scheelite-type AgO4Re by DFT-PBE -> lattice constant a 5.585 Å, lattice parameter c 11.59 Å, mass density 6.580 g/cm^3, avg. NN distance r_NN 1.879 Å; vs experiment: a = 5.366, c = 11.845 Å (powder XRD), density 7.05 g/cm³ (298 K)